Calculated properties

[DFT-r2SCAN] Pd2MnNiO4 in #10 (remark: doubtful: it includes the strain energy of another functional's geometry): ΔEf = -1.3 eV per atom
[PET-OMAD-S (machine-learned potential)] Mg2Si in Fm-3m: ΔEf = -0.2 eV per atom; vs experiment: formation enthalpy -67 kJ/mol
[PET-OMat-S (machine-learned potential)] NbMoS4, sheet: ΔEf = -1.0 eV per atom
[DFT-PBE] Ba2Ca2Fe2Al3 in #194: ΔEf = 0.1 eV per atom
[DFT-PBEsol] Sn2Si3C4Ge in #156 (remark: doubtful: it includes the strain energy of another functional's geometry): ΔEf = 0.2 eV per atom
[DFT-PBE] YNiB4 in #139: ΔEf = -0.6 eV per atom
[DFT (LDA)] ordered Ga0.5In0.5Sb in #156: ΔEf = -0.1 eV per atom
[DFT (LDA)] GeBi2SeTe3 in #44 (remark: doubtful: it includes the strain energy of another functional's geometry): ΔEf = -0.1 eV per atom
[PBE+U] NaLi3Fe4O8 in P-1: ΔEf = -1.9 eV per atom
[DFT-PBE] TaCrN2 in #25: ΔEf = -0.7 eV per atom
[MACE-MPA-0 (machine-learned potential)] Zn2InAl3O8 in #8: ΔEf = -2.4 eV per atom
[DFT-r2SCAN] Hf3P4 in #220: ΔEf = -1.1 eV per atom
[DFT-r2SCAN] CdNiSi2O6 in #15 (remark: doubtful: it includes the strain energy of another functional's geometry): ΔEf = -2.3 eV per atom
[DFT-PBEsol] TiCoPtAl in #47: ΔEf = -0.7 eV per atom
[DFT (LDA)] CdAl in #166: ΔEf = 0.1 eV per atom
[DFT-PBE] In2GaPAs2 in #44: ΔEf = -0.3 eV per atom
[MACE-MPA-0 (machine-learned potential)] CdIn2GeO6 in #187: ΔEf = -1.5 eV per atom
[DFT (LDA)] zinc silicon arsenide in #156: ΔEf = -0.1 eV per atom; vs experiment: ZnSiAs2 (I-42d): formation enthalpy -92.9 kJ/mol
[PET-OMat-S (machine-learned potential)] NbSi5C6 in P3m1: ΔEf = -0.1 eV per atom
[PBE+D3(BJ)] YSbTe4 in #187: ΔEf = -0.4 eV per atom
[MACE-MPA-0 (machine-learned potential)] MnHg2S3 in #119: ΔEf = -0.3 eV per atom
[DFT-PBE] Ba2ZrTiO6 in #99: ΔEf = -3.2 eV per atom
[revPBE] In5GaSb6 in #6 (remark: doubtful: it includes the strain energy of another functional's geometry): ΔEf = -0.2 eV per atom
[PBE+U] CoRhO3 in #63: ΔEf = -1.2 eV per atom